{"compound": "Al4NbSc", "space_group": "F-43m", "method": "MACE-MPA-0 (machine-learned potential)", "mean atomic volume [A^3/atom]": 16.9}
{"compound": "AlSc3N4", "space_group": "R-3m", "system": "-1% biaxial strain in the (0001) plane", "method": "GGA-PBEsol", "mean atomic volume [A^3/atom]": 10.3}
{"compound": "V4SiTe8", "space_group": "F-43m", "method": "GGA-PBEsol", "mean atomic volume [A^3/atom]": 23.8}
{"compound": "Ta2C", "space_group": "P-31m", "method": "SG4", "mean atomic volume [A^3/atom]": 13.6, "experiment": "Ta2C (P-3m1): volume = 13.77 Å³/atom (293 K, diffraction)"}
{"compound": "SnCdNa2Br6", "space_group": "R3", "method": "GGA-PBEsol", "mean atomic volume [A^3/atom]": 30.2}
{"compound": "WTa", "space_group": "Cmm2", "method": "r²SCAN", "mean atomic volume [A^3/atom]": 16.8}
{"compound": "Al4HfTiO10", "space_group": "Amm2", "method": "PBE0-1/3", "mean atomic volume [A^3/atom]": 10.5}
{"compound": "C15 Co2La", "space_group": "Fd-3m", "method": "HSE", "mean atomic volume [A^3/atom]": 18.2}
{"compound": "Al5P2AsN2", "space_group": "I-4m2", "method": "PET-MAD-S 1.6 (machine-learned potential)", "mean atomic volume [A^3/atom]": 16.1}
{"compound": "GeSi3O8", "space_group": "Cmmm", "method": "vdW-DF2", "mean atomic volume [A^3/atom]": 8.8}
{"compound": "Zn2MgS3", "space_group": "I-4m2", "system": "at 3 GPa", "method": "GGA-PBEsol", "mean atomic volume [A^3/atom]": 19.5}
{"compound": "LaRu2B2", "space_group": "Fddd", "method": "optB88-vdW", "mean atomic volume [A^3/atom]": 15.4}